Computed values

[GGA-PBE] MgInAlO4 (No. 160), under 3 GPa pressure: lattice constant a = 3.296 Å, lattice constant c = 25.24 Å, density = 4.827 g/cm³, mean distance to the nearest neighbour = 1.948 Å, shortest distance from Al to its first shell of neighbours = 1.861 Å, longest distance from Al to its first shell of neighbours = 1.903 Å
[MACE-MPA-0 (machine-learned potential)] HfTi2N2O (No. 107) (remark: without LO-TO splitting): highest zone-center phonon = 563 cm-1
[HSE] ordered Hg0.5Cd0.5Se (No. 156), under 1 GPa pressure: calculated smallest direct gap = 0.234 eV
[MACE-MPA-0 (machine-learned potential)] CdSiTe2 (No. 187) (remark: doubtful: it includes the strain energy of another functional's geometry): formation energy = 0.1 eV/atom
[PET-OMAD-S+D3(BJ) (machine-learned potential)] AlCl3 (C2/m), -0.5% uniaxial strain along [010]: energy relative to the unstrained cell = 0.128 meV/atom, uniaxial stress, positive in tension = -0.376 GPa
[PW91] hexagonal close-packed Ni: density of states within about 0.2 eV of the Fermi level = 2.043 states/eV per atom, spin polarisation near the Fermi level = -83.92 %, largest spin moment on one atom = 0.657 μB [lab value: Ni (fcc, Fm-3m): ordered moment = 0.6 μB (for Ni, 0 K, neutron diffraction)]
[GGA-PBE] SmCrS3 (Pnma): volume = 19 Å³/atom
[GGA-PBEsol] HgS (No. 186): volume = 26 Å³/atom [lab value: HgS (F-43m): volume = 25.05 Å³/atom (diffraction)]
[SevenNet-0 (machine-learned potential)] InTiCN (P4/mmm) (remark: doubtful: it relaxed to a cell whose proportions differ from the given one's by over 8%): shear modulus (Hill average) = 92.36 GPa, Young's modulus (Hill average) = 241.8 GPa, elastic constant C11 = 311.6 GPa, elastic constant C12 = 127.6 GPa, elastic constant C13 = 150.3 GPa, elastic constant C33 = 452.5 GPa
[LDA] NaPbI3 (Pm-3m): formation energy = -0.9 eV/atom
[rigid-ion Morse (force field)] Li2SiO3 (Cmc21): shear modulus (Hill average) = 40.41 GPa, Young's modulus (Hill average) = 104.8 GPa
[GGA-PBEsol] tetrataenite (FeNi): calculated band gap = 0.0 eV
[CHGNet 0.3.0 (machine-learned potential)] LuRh3B2 (No. 191): volume = 13 Å³/atom
[PET-OMAD-S (machine-learned potential)] NaTi2CP (No. 99): elastic constant C44 = 7.97 GPa
[GGA-PBEsol] RuCo2IrSi8 (Pmmm): volume = 14 Å³/atom
[GGA-PBEsol] TiSiO4 (No. 186), cell parameters taken from SnSiO4 (remark: doubtful): hole mass (harmonic mean over directions) = 1.845 m_e
[HSE06@PBE] α-LiSiNO, -3.6% [010] uniaxial strain: calculated band gap = 7.1 eV
[GGA-PBE] CaCd2PSb (No. 156): formation energy = -0.5 eV/atom
[Stillinger-Weber (force field)] ordered Cd0.5Hg0.5Se0.5Te0.5 (No. 160), under 3 GPa pressure: volume = 29 Å³/atom
[r²SCAN] ThSb2 (P4/nmm), +1.5% biaxial strain in the (110) plane (remark: without LO-TO splitting): highest zone-center phonon = 141 cm-1
[GGA-PBE] Nb: bulk modulus = 170 GPa [lab value: bulk modulus = 171.8 GPa (bcc, 298 K, derived from single-crystal elastic constants)]
[GGA-PBE] NbW (No. 11), under 12 GPa pressure: density = 14.21 g/cm³, mean distance to the nearest neighbour = 2.743 Å, shortest distance from W to another atom = 2.741 Å
[GGA-PBE] SrCeO3 (No. 156): elastic Debye temperature = 281.9 K
[GGA-PBEsol] Si2GeC (Cm), at 16 GPa: longest distance from Ge to its first shell of neighbours = 2.321 Å, change in volume = -10.57 %